rock-salt CaTe (space group Fm-3m), on the r2SCAN+rVV10 structure
functional: G0W0 from HSE06
calculated energy gap: 3.2 eV
lab value: optical gap 4.1 eV

A15 V3Ga (space group Pm-3n)
functional: PBE+D3
formation energy per atom: -0.2 eV per atom

Rb₂Cu₂TiS₄ (space group P4₂/mcm)
functional: rev-vdW-DF2
a-axis lattice constant: 5.576 Å
c lattice constant: 13.149 Å
lab value: a = 5.605, c = 13.154 Å (153 K, diffraction)

beta-silver monoiodide (space group P6₃mc)
functional: MS2
polycrystalline shear modulus G: 5.48 GPa
isotropic Young's modulus: 15.5 GPa
isotropic Poisson's ratio: 0.412
elastic stiffness coefficient c11: 36.8 GPa
elastic stiffness coefficient c12: 26.6 GPa
elastic stiffness coefficient c13: 23.6 GPa
lab value: shear modulus 4.4 GPa (β), Young's modulus 12 GPa (β), Poisson's ratio 0.4 (β), C11 29.3 GPa (295 K), C12 21.3 GPa (β, single crystal, 298 K, constant electric field), C13 19.6 GPa (wurtzite, 298 K)

seligmannite (PbCuAsS₃)
functional: revPBE
calculated direct gap E_g^dir: 0.88 eV
lab value: band gap 1.31 eV (orthorhombic)

Heusler Ni₂NbAl
functional: PBE0
formation energy per atom: -0.5 eV per atom

tiemannite (mercury(II) selenide)
functional: r²SCAN+D3
V/N: 29 Å³ per atom
lab value: volume 28.15 Å³/atom (diffraction)

C15 GdFe₂ (space group Fd3̄m)
functional: vdW-DF3-opt2
a-axis lattice constant: 7.203 Å
lab value: a = 7.39 Å (MgCu2 type (C15), X-ray diffraction)

sillenite-type Bi₁₂TiO₂₀
functional: HSE06, corrected for spin-orbit coupling
calculated energy gap: 3.3 eV
lab value: band gap 3.1 eV (optical absorption edge)

TiRh (space group P4/mmm)
functional: vdW-DF2
formation energy per atom: -0.7 eV per atom
lab value: TiRh (phase not stated): formation enthalpy -143 kJ/mol (calorimetry at 1400 K, high-temperature mixing calorimetry)

alpha-beryllium dichloride
functional: DFT-r2SCAN
unit cell dimension b: 10.058 Å
c lattice constant: 5.237 Å
lab value: a = 5.285, b = 9.807, c = 5.227 Å (diffraction, on the paper's own axes)

AlB2-type tantalum diboride (space group P6/mmm)
functional: RPBE
a-axis lattice constant: 3.115 Å
c lattice constant: 3.340 Å
lab value: a = 3.078 Å (hexagonal)